According to DFT-r2SCAN, B2 RhAl (Pm-3m) (remark: without LO-TO splitting) has a top zone-centre optical mode of 290 cm-1.

Experimentally, unstrained GdVO4 (I41/a) has a highest zone-centre phonon of 830 cm⁻¹ (Raman). According to DFT-HSE06, tetragonal GdVO4 (P4/nbm) (-2% strain applied along the [110] axis) (remark: without LO-TO splitting) has a top zone-centre optical mode of 852 cm-1.

According to MACE-MPA-0+D3(BJ) (machine-learned potential), C6N6O3 (P63/m) (at 1 GPa) (remark: doubtful: it relaxed to a cell whose proportions differ from the given one's by over 8%; without LO-TO splitting) has a top zone-centre optical mode of 2197 cm-1.

At the PET-MAD-S 1.6 (machine-learned potential) level, orthorhombic In3GaP2As2 (Amm2) (sheared by +3.38% between the [100] and [010] axes) (remark: without LO-TO splitting) shows a top zone-centre optical mode of 320 cm-1.

According to DFT-r2SCAN, cubic MgNiCuZn (F-43m) (at a pressure of 5 GPa) (remark: without LO-TO splitting) has a top zone-centre optical mode of 333 cm-1.

At the DFT-r2SCAN level, tetragonal FeCoNi2 (P4/mmm) (under biaxial strain of +2% in the (001) plane, other dimensions fixed) (remark: without LO-TO splitting) shows a top zone-centre optical mode of 273 cm-1.

At the DFT-HSE06 level, tetragonal Zr5Hg (P4/mmm) (lattice fixed to that of Zr5Zn) (remark: without LO-TO splitting) shows a top zone-centre optical mode of 207 cm-1.

As measured, LiO (P63/mmc) at ambient pressure has a highest zone-centre phonon of 788 cm⁻¹ (powder, Raman). According to DFT-PBEsol, tetragonal LiO (P42/mnm) (at a pressure of 10 GPa) (remark: without LO-TO splitting) has a top zone-centre optical mode of 893 cm-1.